Within r2SCAN, Co9Cu2Pd (space group Immm) is found to have a net spin moment of 1.5 μ_B/atom.
LaFBr2 (space group P63/mmc) was studied in rVV10, where its mean atomic volume equals 27 Å³ per atom.
Ge2MoTaV2 (space group P4mm) was studied in LAK, where its D(E) averaged from about 0.2 eV below to about 0.2 eV above EF equals 0.669 states/eV per atom.
MgCd2O3 (space group P-3m1) was studied in PET-OMAD-S (machine-learned potential), where its second-order elastic constant C44 equals 54.45 GPa, its Poisson's ratio (Hill) equals 0.312, its aggregate compressional wave velocity VP equals 5.657 km s⁻¹, its polycrystalline transverse sound velocity equals 2.957 km s⁻¹ and its ΘD (elastic) equals 433.1 K.
Within r2SCAN, HfO2 (space group P42/nmc) ([001], [110] shear strain component = +1.8%) (remark: without LO-TO splitting) is found to have a highest-frequency Γ mode without LO–TO splitting of 676 cm^-1. As measured, unstrained HfO2 (monoclinic, P21/c) has a highest zone-centre phonon of 774 cm⁻¹ (highest Raman-active mode, Raman spectroscopy).
Within DD-RSH-CAM, S5TeZn6 (space group Cm) is found to have a calculated energy gap of 2.2 eV.
MoN2Zn (space group P63mc) was studied in r2SCAN-L (remark: doubtful: the gap is so narrow that the bands may be crossed or inverted), where its calculated energy gap equals 0.0 eV.
Within r2SCAN+D3(BJ), SrCa5P3At3 (space group Cm) is found to have a mean high-frequency relative permittivity of 5.677 and a static refractive index n(0) averaged over directions of 2.383.
CNNbTi (space group Pmm2) was studied in PBEsol, where its bulk modulus B0 equals 270 GPa.
Within PET-OMat-S (machine-learned potential), Al5As2P3 (space group R3m) is found to have a second-order elastic constant C44 of 38.43 GPa, a Poisson's ratio (Hill) of 0.258, an empirically estimated Vickers hardness of 6.584 GPa, an aggregate compressional wave velocity VP of 6.828 km s⁻¹, a polycrystalline transverse sound velocity of 3.902 km s⁻¹ and a ΘD (elastic) of 461.4 K.
Within SOGGA, CuRu2 (space group I4/mmm) (lattice parameters set to Ru2Pt values) is found to have a resistivity–mean free path product in the basal plane of 4.885 10⁻¹⁶ Ω m² and a ρλ along the c-axis of 9.871 10⁻¹⁶ Ω m².
Within PBEsol, ReRu2 (space group P63/mmc) is found to have a lowest zone-center optical phonon frequency (negative if imaginary) of 74.54 cm^-1, a phonon-induced electrical resistivity parallel to the basal plane at 300 K of 8.482 μΩ cm, a phonon contribution to the c-axis resistivity at 300 K of 9.047 μΩ cm, an electron-phonon interaction constant lambda of 0.418 and a 300 K electron mean free path of 8.643 nm.
Within LDA, Pt3Zn (space group P4/mmm) is found to have a mean atomic volume of 14 Å³ per atom. Experiment gives Pt3Zn (Pm-3m) a volume of 14.75 Å³/atom (diffraction).
Sc3ZrAs2 (space group P-4m2) was studied in PBEsol, where its bulk modulus B0 equals 98 GPa.
Within HSE06, STi2 (space group P63/mmc) is found to have a mean atomic volume of 16 Å³ per atom. When STi2 (Pnnm) is measured, the volume is 14.72 Å³/atom (diffraction).
Cd4Te5Zn (space group Imm2) was studied in Stillinger-Weber (force field), where its VRH shear modulus G equals 20.07 GPa, its Hill-averaged Young's modulus equals 52.36 GPa, its Poisson's ratio (Hill) equals 0.304, its aggregate compressional wave velocity VP equals 3.496 km s⁻¹, its polycrystalline transverse sound velocity equals 1.854 km s⁻¹ and its ΘD (elastic) equals 192.7 K.
AuCs2I (space group R3m) was studied in r2SCAN, where its formation energy equals -1.1 eV/atom.
S6Sn2Ti (space group P-31m) was studied in HSE06+D3(BJ), where its bulk modulus B0 equals 44 GPa.
HfMoRhZr (space group P4mm) was studied in SevenNet-0 (machine-learned potential), where its lowest zone-center optical phonon frequency (negative if imaginary) equals 76.57 cm^-1.
AlTa (space group P21/m) was studied in PBEsol, where its mean atomic volume equals 16 Å³ per atom.
Cu2Ga2S3Te (space group P3m1) was studied in LAK (remark: doubtful: it includes the strain energy of another functional's geometry), where its formation energy equals -0.3 eV/atom.
Within optPBE-vdW, GaIn3S4Te2 (space group Cm) is found to have a conduction-band effective mass of 0.22 m₀.
Sc2NbAlC (space group P4/mmm) was studied in MACE-MPA-0 (machine-learned potential) (remark: without LO-TO splitting), where its highest-frequency Γ mode without LO–TO splitting equals 399 cm^-1.
Within LDA, Be4OSe3 (space group P-43m) (-2% axial strain in the [110] direction) is found to have a mean atomic volume of 13 Å³ per atom.
Within HSE06, AlAs2In3N2 (space group R3m) is found to have a mean atomic volume of 20 Å³ per atom.
I4InLi2Na (space group P2/m) was studied in PBEsol, where its mean atomic volume equals 31 Å³ per atom.
Within HSE06, AuAgSn (space group F-43m) is found to have a mean atomic volume of 22 Å³ per atom.
Within DSH, AgBi3O6 (space group P2/m) (on the lattice of CuBi3O6) is found to have a calculated energy gap of 2.1 eV.
Within HSE06, B2 AlPd ([110], [001] shear strain component = +3.38%) is found to have a lowest zone-center optical phonon frequency (negative if imaginary) of 207.7 cm^-1.
CoIn2Ir3Zr2 (space group C222) (+1% equibiaxial strain in (010)) was studied in HSEsol, where its calculated energy gap equals 0.0 eV.
Ag2PtZn3 (space group P4/mmm) was studied in PET-MAD-S 1.6 (machine-learned potential), where its mean atomic volume equals 15 Å³ per atom.
GeK2MoN4 (space group I-4) was studied in HSE06, where its calculated energy gap equals 3.3 eV.